Calculated properties

We ran MACE-MPA-0 (machine-learned potential) on HgZn3S2Se2 (Pm) and found that its lowest optical phonon at the zone centre (negative if imaginary) is 31.16 cm⁻¹.
When AgGa2AsS2 (I-4m2) (P = 1 GPa) is calculated with PBEsol, the volume is 21.3 Å³ per atom.
When WC-type NbN (P-6m2) (+3% shear strain between [11-20] and [1-100]) is calculated with HSE06, the calculated band gap is 0.00 eV. Experiment gives unstrained NbN (Fm-3m) a band gap of 0 eV (a metal, no gap).
When 2H-tungsten disulfide (P63/mmc) ([1-100] axis strained uniaxially by -3%) is calculated with B3LYP, the calculated band gap is 2.10 eV. Experiment gives unstrained WS2 (P63/mmc) a band gap of 1.49 eV (scanning tunnelling spectroscopy).
We ran r²SCAN on rocksalt strontium oxide (+1.2% equibiaxial strain in (110)) and found that its volume is 17.6 Å³ per atom. As measured, unstrained SrO (Fm-3m) has a volume of 17.19 Å³/atom (298 K, diffraction).
When the In-Au-Sn compound InAuSn (I4/mmm) is calculated with MACE-MPA-0 (machine-learned potential), the energy of formation is -0.10 eV per atom.
We ran r²SCAN+rVV10 on Sc7InN8 (Cmmm) and found that its mean electron mass is 0.30 electron masses.
When the La-Cu-Al compound LaCu2Al3 (P6/mmm) is calculated with r²SCAN+rVV10, the energy of formation is -0.48 eV per atom.
When CaLa2PtAl3Ge2 (Amm2) is calculated with HSE06, the volume is 21.8 Å³ per atom.
We ran HLE16 on CaIn2SnO6 (calcium indium tin oxide) (R3) (P = 6 GPa) and found that its calculated band gap is 3.01 eV.
We ran PBEsol on NaAuAl2Se4 (sodium gold aluminum selenide) (I-4) (remark: doubtful: the cell and its end members may not have kept one structure) and found that its energy of mixing from NaAlSe2 and AuAlSe2 in the I-42d structure is 21.41 meV/atom.
We ran LDA on the Ta-Ti-Ir compound Ta2Ti3Ir (R-3m) and found that its calculated band gap is 0.00 eV.
When the V-W-Rh-Pd compound VWRhPd (Pmmm) is calculated with PBEsol, the lowest optical phonon at the zone centre (negative if imaginary) is 124.2 cm⁻¹.
We ran PET-OMat-S (machine-learned potential) on SrGe2Se3 (P-3m1) (remark: without LO-TO splitting) and found that its top optical phonon is 180 cm⁻¹.
We ran PBEsol on Fr2CuAgTiSe4 (C222) and found that its transverse speed of sound in a polycrystal is 1.658 km/s and its elastic Debye temperature is 179.1 K.
When the Mg-Ga-Sn compound Mg2GaSn (I4/mmm) is calculated with r²SCAN+D3(BJ), the density of states within about 0.2 eV of the Fermi level is 0.410 states/eV per atom and the mean Fermi velocity is 12.25 10⁵ m/s.
We ran MACE-MPA-0 (machine-learned potential) on the Ti-Cu-Ag compound Ti4CuAg (P4/mmm) (lattice parameters set to Ti4AuAg values) and found that its lowest optical phonon at the zone centre (negative if imaginary) is 69.02 cm⁻¹.
When CaP2O6 (C2/m) is calculated with PBEsol, the volume is 13.3 Å³ per atom. In experiments on CaP2O6 (Cc), the volume is 13.07 Å³/atom (296 K, diffraction).
We ran vdW-DF on Tl2AlGaS4 (thallium aluminum gallium sulfide) (I-42m) and found that its volume is 28.0 Å³ per atom.
We ran PET-OMAD-S (machine-learned potential) on Ti3N4 (titanium(IV) nitride) (R-3m) and found that its energy of formation is -1.45 eV per atom.
When scheelite zirconium germanate is calculated with DSH, the calculated smallest direct gap is 7.202 eV.
When Ba4Se2STe (Pmmm) is calculated with HSE06, the mean distance from S to its 6 nearest neighbours is 3.257 Å.
When Zr2S2SeTe (P3m1) (+0.5% equibiaxial strain in (0001)) is calculated with LDA, the volume is 23.5 Å³ per atom.
We ran HSE06 on alpha-SnS (Pnma) and found that its volume is 25.3 Å³ per atom. Experiment gives SnS (Pnma) a volume of 24.31 Å³/atom (diffraction).
We ran PET-OMAD-S (machine-learned potential) on InNbO4 (indium niobate) (P21212) and found that its volume is 12.1 Å³ per atom. As measured, InNbO4 (P2/c) has a volume of 11.96 Å³/atom (diffraction).
We ran MACE-MPA-0 (machine-learned potential) on Ba3Lu2O7 (barium lutetium oxide) (I4/mmm) (-1% equibiaxial strain in (110)) and found that its energy relative to the unstrained cell is 1.544 meV/atom and its mean in-plane stress, positive in tension is -1.447 GPa.
When BaHfSbP (Cm) is calculated with SevenNet-l3i5 (machine-learned potential), the bulk modulus is 55 GPa.
When NaCuHgSnS4 (I-4) is calculated with AM05 (remark: doubtful: the gap is so narrow that the bands may be inverted), the mean electron mass is 0.08 electron masses.
When GaAsS4 (I-4) is calculated with HSE06, the calculated smallest direct gap is 3.261 eV.
We ran HSE06 on the Nb-Rh compound NbRh2 (Fd-3m) and found that its volume is 15.2 Å³ per atom.
When Sc3RuGa3Ge2 (P-62m) is calculated with PBEsol, the elastic constant C33 is 195.4 GPa, the elastic constant C44 is 85.82 GPa, the Poisson's ratio (Hill average) is 0.247, the longitudinal speed of sound in a polycrystal is 5.588 km/s, the transverse speed of sound in a polycrystal is 3.239 km/s and the elastic Debye temperature is 416.2 K.
We ran PBEsol on NbMo3CN3 (P3m1) and found that its bulk modulus is 367 GPa.